Calculated properties

Crystal	Symmetry	Case	Method	Remark	Result	experimental value
wurtzite AlN	P63mc	+1% biaxial strain in the (10-10) plane, other dimensions held	MS2	-	electron effective mass 0.28 m_e	-
CuInW2O8	P2	+2% uniaxial strain along [001], other dimensions held	r2SCAN meta-GGA	-	electron effective mass 2.12 m_e	-
karrooite (MgTi2O5)	Cmcm	+2% biaxial strain in the (001) plane, other dimensions held	rigid-ion Morse (force field)	-	energy relative to the unstrained cell 11.41 meV/atom; mean in-plane stress, positive in tension 7.409 GPa	-
Sn3Se4S2	-	free-standing 2D crystal, uniaxial strain of +2% in the sheet plane, transverse to the shortest primitive vector	DFT (PBE)	-	electron affinity 5.38 eV	-
monoclinic TaNbW2	No. 10	-1% [100] uniaxial strain	DFT (PBEsol)	-	density of states within about 0.2 eV of the Fermi level 0.680 states/eV per atom; energy relative to the unstrained cell 1.070 meV/atom; uniaxial stress, positive in tension -2.060 GPa	-
cubic WO3	No. 221	+3% [111] uniaxial strain	GW (G0W0@PBE)	-	calculated smallest direct gap 1.872 eV	unstrained WO3 (P21/c): smallest direct gap 3.5 eV (direct optical gap, photoelectrochemical)
monoclinic TaNbC2	No. 5	-	PET-OMAD-S (machine-learned potential)	-	transverse speed of sound in a polycrystal 3.575 km/s; elastic Debye temperature 533.9 K	-
CdZn2Te3	P3m1	-	DFT (PBE)	-	volume 31.7 Å³/atom	-
Zn2AsBr	R3m	-	r2SCAN meta-GGA	-	volume 25.6 Å³/atom	-
CdCuGeSiO6	R3	-	WC	-	magnetic moment 0.10 μB/atom	-
CaCl2	-	free-standing 2D crystal	HSE06@PBE	-	calculated band gap 7.60 eV	-
orthorhombic MoCr2Si6	No. 21	(001) in-plane biaxial strain of +0.5%	DFT (PBE)	doubtful: the gap is so narrow that the bands may be inverted	hole mass (harmonic mean over directions) 0.744 m_e	-
HfSn3Se8	Pm-3m	-	DFT (PBE)	-	density of states within about 0.4 eV of the Fermi level 0.737 states/eV per atom	-
willemite-II Si3N4	-	-	PW91	-	calculated smallest direct gap 4.189 eV	Si3N4 (Fd-3m): band gap 5.05 eV
trigonal BaSr2Ti2SnO9	No. 156	-	DFT (PBE)	doubtful	hole mass (harmonic mean over directions) 1.152 m_e	-
orthorhombic Hf3NbO8	No. 38	(001) in-plane biaxial strain of +0.75%	WC	-	volume 10.9 Å³/atom	-